DFT results

Cl substituting for Te in a sheet of HfSeTe (25% Cl) was studied in DFT-PBEsol (remark: doubtful), where its density of states within about 0.4 eV of the Fermi level equals 0.323 states/eV per atom. Within PBE+D3(BJ), Sc substituting for Ta in TaWS4 in P-3m1 (1 in 6) is found to have a lattice constant a of 3.246 Å, a lattice constant c of 24.05 Å, a mean distance from the doped site to its 6 nearest neighbours of 2.516 Å and a change in volume per atom of 0.914 %. Within DFT-PBEsol, a (100)-oriented surface of pyrite-type PdSe₂ (6.2 Å thick film) is found to have a density of states within about 0.2 eV of the Fermi level of 0.264 states/eV per atom. The Bi_Sn defect in Ag₂PbSe₄Sn in I-4 (1 in every 4 substituted) was studied in DFT-PBEsol, where its substitution energy equals 0.85 eV. ordered Ta₀.₅Nb₀.₅N in C2 was studied in DFT-PBE, where its lattice constant a equals 10.78 Å, its lattice constant b equals 5.237 Å, its lattice constant c equals 5.836 Å, its density equals 10.85 g/cm³, its mean distance to the nearest neighbour equals 2.091 Å and its β of the conventional cell equals 122.8 °. ordered InP₀.₄Sb₀.₆ in Imm2 was studied in PET-MAD-S 1.6 (machine-learned potential), where its volume equals 30.9 Å³ per atom. A neutral N vacancy (site 1 of 3) in Hf3Zr2N5 in R-3m (30-atom cell) was studied in DFT-PBEsol, where its density of states within about 0.4 eV of the Fermi level equals 0.316 states/eV per atom. Within DFT (LDA), tetradymite-type Sb₂SeTe₂ is found to have a volume of 28.9 Å³ per atom. In experiments on it, the volume is 30.32 Å³/atom (302 K, diffraction). A neutral As vacancy (site 1 of 3) in Al5P2As3 in Cm (30-atom cell, from the pure elements) was studied in DFT-PBEsol, where its formation energy equals 3.92 eV. NaTl-type LiCd in Fd-3m was studied in PW91, where its density of states within about 0.4 eV of the Fermi level equals 0.338 states/eV per atom. Ge₂Ni₂Pd₄Sn in Pm was studied in DFT-PBEsol, where its formation energy equals -0.48 eV per atom. A (11-20)-oriented surface of C₂WZr in P-6m2 (4.6 Å thick film) was studied in DFT-PBEsol, where its mean distance to the nearest neighbour equals 2.050 Å, its distance between the film's outermost nuclei equals 3.179 Å and its shortest distance between two atoms equals 1.978 Å. ordered Si₀.₃₇₅Ge₀.₆₂₅ in P-43m was studied in GFN1-xTB (tight binding), where its shear modulus (Hill average) equals 37.49 GPa, its Young's modulus (Hill average) equals 96.22 GPa, its energy of mixing from Si and Ge in the Fd-3m structure equals -46.40 meV/atom, its Poisson's ratio (Hill average) equals 0.283, its Vickers hardness (empirical estimate) equals 5.662 GPa and its longitudinal speed of sound in a polycrystal equals 5.591 km/s. A (010)-oriented surface of O₂Ti in Pnma (7.5 Å thick film) was studied in PET-OMAD-S (machine-learned potential), where its surface energy equals 0.44 J/m². In the lab, O2Ti (rutile, P42/mnm) shows a mean surface energy of 2.2 J/m² (anhydrous surface). ZrTiGe2Si2 in C2 was studied in DFT-PBEsol, where its formation energy equals -0.58 eV per atom. hexagonal antiperovskite Ba₃BiN was studied in DFT-PBEsol, where its density equals 6.374 g/cm³, its mean distance to the nearest neighbour equals 2.894 Å, its lattice constant a equals 7.579 Å, its lattice constant c equals 6.652 Å and its mean distance from Bi to its 12 nearest neighbours equals 3.914 Å. Experiment gives it a = 7.611, c = 6.679 Å (2H, BaNiO3 type). A sheet of In2TeSe in Cm (1 layer) was studied in DFT (LDA) (remark: doubtful), where its ionization energy equals 5.81 eV. Within HSE06@PBE, a (110)-oriented surface of thortveitite-type As₂Mg₂O₇ in C2/m (10.2 Å thick film) (remark: doubtful: the cells may differ in a second way, such as a distortion that only some of them made, so their differences needn't come from the stated change) is found to have a calculated band gap of 5.47 eV. Within DFT-PBEsol, a (100)-oriented surface of C₃Ta₂Zr in P2₁/m (11.1 Å thick film) is found to have a calculated band gap of 0.00 eV. Within DFT-PBE, the Si_Ru⁰ defect in PdRuSi₄ in R-3m (24-atom simulation cell) is found to have a mean outward shift of the defect site's first shell of neighbours of 0.071 Å and a largest shift of a host atom of 0.075 Å. Within rev-vdW-DF2, the Vac_S⁰ defect in CoOS in P3m1 (27-atom simulation cell) (remark: doubtful) is found to have a density of states within about 0.4 eV of the Fermi level of 0.881 states/eV per atom and a spin polarisation near the Fermi level of -12.88 %. The Vac_Se⁰ defect in 1T-PtSe₂ (27-atom simulation cell) was studied in DFT-PBEsol, where its mean outward shift of the defect site's first shell of neighbours equals 0.022 Å and its largest shift of a host atom equals 0.086 Å. A free-standing 2D crystal of orthorhombic GeS (3-layer) was studied in HSE06@PBE, where its electron affinity equals 3.26 eV. As measured, GeS (Pnma) has an electron affinity of 4.11 eV (photoemission ionisation energy minus band gap). Within DFT-PBEsol, a (100)-oriented surface of ordered RuGe₀.₅Si₀.₅ in P2₁ (9.5 Å thick film) is found to have a work function of 4.67 eV. A free-standing 2D crystal of AlBN₂ was studied in SCAN, where its calculated band gap equals 3.84 eV. A (11-20)-oriented surface of MgO₃Zn₂ in P3m1 (4.8 Å thick film) was studied in DFT (LDA), where its surface energy equals 1.40 J/m². LiMnS₂ in R-3m was studied in MACE-MPA-0 (machine-learned potential) (remark: not the ground state), where its shear modulus (Hill average) equals 28.16 GPa, its Young's modulus (Hill average) equals 68.34 GPa, its elastic constant C11 equals 85.90 GPa, its elastic constant C12 equals 25.26 GPa, its elastic constant C13 equals 18.32 GPa and its elastic constant C33 equals 66.16 GPa. The (001) surface of C49 TiSi2 in Cmcm (3.6 Å film) was studied in DFT-PBE, where its density of states within about 0.2 eV of the Fermi level equals 0.753 states/eV per atom. Within DFT-PBE, Cl₄GePb in Pmn2₁ is found to have an electron effective mass of 0.72 electron masses. The (110) surface of W in Im-3m (6.8 Å film) was studied in WC (remark: doubtful: it includes the strain energy of another functional's geometry), where its surface energy equals 3.61 J/m². In experiments on W (Im-3m), the mean surface energy is 2.9 J/m² (crystal-vapour). Within DFT-PBE, HfN₃Zr₂ in Immm (remark: doubtful: it includes the strain energy of another functional's geometry) is found to have a formation energy of -1.83 eV per atom. Within DFT-r2SCAN, the (100) surface of TaNb3S8 in Cmmm (12.7 Å film) is found to have a density of states within about 0.2 eV of the Fermi level of 0.612 states/eV per atom.